We ran r2SCAN on orthorhombic Nd2TiO2N2 [Cmce, no. 64] and found that its atomic volume is 13.6 Å³ per atom.
When Mg3Co4Si4 [I-43m] is calculated with PBEsol, the atomic volume is 14.5 Å³ per atom.
We ran r2SCAN on hexagonal NaZnP [P63/mmc, no. 194] and found that its atomic volume is 19.9 Å³ per atom.
When tetragonal CsN3 [I4/mcm, no. 140] is calculated with r2SCAN, the atomic volume is 21.8 Å³ per atom.
When tetragonal MgPd [P4/mmm, no. 123] is calculated with r2SCAN, the atomic volume is 15.7 Å³ per atom. As measured, MgPd (Pm-3m) has a volume of 15.19 Å³/atom (diffraction).
When BiSb3O6 [R-3m] is calculated with r2SCAN+rVV10, the atomic volume is 17.0 Å³ per atom.
We ran r2SCAN on monoclinic LiLa2N6 [C2/m, no. 12] and found that its atomic volume is 15.4 Å³ per atom.
When hexagonal Sr2Hg2I [P63/mmc, no. 194] is calculated with PBEsol, the atomic volume is 34.7 Å³ per atom.
We ran rev-vdW-DF2 on orthorhombic GeCl2 [Pnma, no. 62] and found that its atomic volume is 24.9 Å³ per atom.
We ran r2SCAN on hexagonal ScTa3O6 [P6322, no. 182] and found that its atomic volume is 11.8 Å³ per atom.
When Ruddlesden-Popper SrGd2Al2O7 is calculated with r2SCAN, the atomic volume is 11.3 Å³ per atom.
When hexagonal LaRhP [P63/mmc, no. 194] is calculated with PBE, the atomic volume is 20.8 Å³ per atom.
We ran r2SCAN+D4 on YHS [P-6m2] and found that its atomic volume is 15.0 Å³ per atom.
When AgO2 [P42/mnm] is calculated with r2SCAN, the atomic volume is 11.6 Å³ per atom.
When orthorhombic TaOF3 [Cmcm, no. 63] is calculated with r2SCAN+rVV10, the atomic volume is 15.8 Å³ per atom.
When orthorhombic LaTaO4 [Pbcm, no. 57] is calculated with r2SCAN+rVV10, the atomic volume is 13.7 Å³ per atom. Measurements on LaTaO4 (Cmc21) find a volume of 13.63 Å³/atom (diffraction).
We ran r2SCAN+rVV10 on Cs2KRhF6 [Fm-3m] and found that its atomic volume is 18.1 Å³ per atom.
When rhombohedral Bi4Ti3O12 [R3, no. 146] is calculated with r2SCAN, the atomic volume is 12.9 Å³ per atom. In the lab, Bi4Ti3O12 (Fmmm) shows a volume of 12.97 Å³/atom (diffraction).
When tetragonal Li5Al3Si2P2 [P42/nmc, no. 137] is calculated with HSE06, the atomic volume is 16.6 Å³ per atom.
When AgAu3 [I4/mmm] is calculated with r2SCAN, the atomic volume is 17.5 Å³ per atom.
We ran r2SCANh on cubic La3Zn [Pm-3m, no. 221] and found that its atomic volume is 30.7 Å³ per atom.
We ran r2SCAN on Na4Zn3Ni9O16 [P2/m] and found that its atomic volume is 9.4 Å³ per atom.
When TmPt2Si2 [I4/mmm] is calculated with r2SCAN, the atomic volume is 16.8 Å³ per atom. In the lab, it shows a volume of 16.73 Å³/atom (diffraction).
We ran r2SCAN on K6SrO4 [P-43m] and found that its atomic volume is 23.8 Å³ per atom.
When orthorhombic Nb10O23I4 [Cmm2, no. 35] is calculated with r2SCAN+rVV10, the atomic volume is 16.3 Å³ per atom.
When tetragonal Pd2Be2Ge [I4/mmm, no. 139] is calculated with r2SCAN, the atomic volume is 12.9 Å³ per atom.
When tetragonal MgAl2GeSb4 [I-4, no. 82] is calculated with r2SCAN+rVV10, the atomic volume is 30.1 Å³ per atom.
We ran r2SCAN on orthorhombic Ag2PdO2 [Immm, no. 71] and found that its atomic volume is 13.6 Å³ per atom. Experimentally, it has a volume of 13.56 Å³/atom (diffraction).
We ran r2SCAN+rVV10 on triclinic TaWO5(ClO2) [P-1, no. 2] and found that its atomic volume is 13.8 Å³ per atom.
When triclinic Na3SrW4O7N5 [P1, no. 1] is calculated with r2SCAN, the atomic volume is 12.0 Å³ per atom.
When Zr2Ge [I4/mcm] is calculated with PBEsol, the atomic volume is 19.4 Å³ per atom.
We ran r2SCAN+rVV10 on Ba(NO2)Cl [Pmmn] and found that its atomic volume is 18.6 Å³ per atom.